Calculated properties

With r2SCAN, we obtain for chalcopyrite NaPN2 (remark: without LO-TO splitting) a highest-frequency Γ mode without LO–TO splitting of 1110 cm⁻¹. Calculations on AgScS2 (C2) with r2SCAN, of the electrons alone, at long wavelengths yield a refractive index n of 2.840 and a birefringence of 0.160. Calculations on SrYCuSe3 (Cmcm) with HSE06 yield a calculated direct band gap of 2.16 eV. Calculations on frohbergite (iron ditelluride) with r2SCAN (remark: without LO-TO splitting) yield a highest-frequency Γ mode without LO–TO splitting of 270 cm⁻¹. With r2SCAN, we obtain for CsSc(CO3)2 (R-3m) a mass density of 3.40 g/cc and a cohesive energy per atom of 5.96 eV atom⁻¹. Calculations on GaAsCl (P-3m1) with HSE06 yield a calculated electronic band gap of 1.21 eV. With HSE06, we obtain for TaTe4I (P-1) a calculated electronic band gap of 0.69 eV. Calculations on Na3TbHg2Pb2 (Fmm2) with r2SCAN yield a decomposition energy ΔE_d (compound minus competing phases) of 5 meV atom⁻¹ and a D(E_F) of 0.26 per eV per atom. Calculations on ThAuGe (P-6m2) with r2SCAN yield an atomic volume of 22.9 Å³/atom. Calculations on YNiAl4 (Cmcm) with LDA yield an atomic volume of 16.4 Å³/atom. With PBE0, we obtain for Y2(CO3)2(SO4) (C2) a bandgap calculated with the PBE0 hybrid functional of 8.11 eV. Calculations on NaAlSiO4 (I-4) with PBEsol yield a max. thickness-shear k² of 16.4 %, a largest thin-film transverse piezoelectric coefficient e31,f of 0.92 C/m2 and a maximum piezoelectric energy-harvesting FOM (e31,f)²/(ε_0ε_r) of 12.8 GPa. Calculations on KLiCdTe2 (P3m1) with G0W0 with spin-orbit coupling yield a calculated electronic band gap of 2.17 eV. Calculations on LuCuTe2 (P3m1) with HSE06 yield a calculated direct band gap of 2.16 eV. When AgGaTe2 (I-42d) is measured, the density is 6.05 g/cm³ (chalcopyrite, X-ray) and the cohesive energy is 2.81 eV per atom (heat of atomization). Calculations on silver gallium ditelluride (I-42d) with r2SCAN+rVV10 yield a mass density of 5.96 g/cc, a decomposition energy ΔE_d (compound minus competing phases) of -25 meV atom⁻¹ and a cohesive energy per atom of 3.10 eV atom⁻¹. Calculations on ZnGa2ZrN4 (R3m) with r2SCAN+rVV10, for one domain at 0 K yield an unsigned longitudinal piezoelectric modulus d in the c direction of 1.5 pC/N. Calculations on Lu2H2OI2 (P3m1) with HSE06 yield a calculated electronic band gap of 3.22 eV. With r2SCAN, we obtain for AgBiSCl2 (Cmcm) an enthalpy of formation of -0.76 eV atom⁻¹. With r2SCAN+rVV10, we obtain for Ga3P3Se2S10 (P1) a magnetic moment per atom of 0.00 Bohr magnetons per atom. In experiments on PbLa2Se4 (I-43d), the band gap is 1.26 eV (p-type). Calculations on PbLa2Se4 (I-42d) with HSE06 yield a calculated direct band gap of 2.53 eV, a bandgap calculated with spin–orbit coupling (SOC) of 2.13 eV, a mass density of 7.00 g/cc and a decomposition energy ΔE_d (compound minus competing phases) of 19 meV atom⁻¹. Calculations on LiBaHSe (P4/nmm) with r2SCAN yield an atomic volume of 21.5 Å³/atom. With isotropic Eliashberg theory in PBEsol, with spin-orbit coupling, we obtain for ThBi (Fm-3m) a T_c obtained from the isotropic Eliashberg equations with spin–orbit coupling (SOC) of 0.1 K. Calculations on Bi3SBr3 (P21/m) with r2SCAN+rVV10 yield an atomic volume of 34.0 Å³/atom. Measurements on BiTaO4 (P-1) find a band gap of 3.06 eV (powder, UV-vis diffuse reflectance). With HSE06, we obtain for bismuth orthotantalate (Cmc21) a calculated direct band gap of 4.35 eV.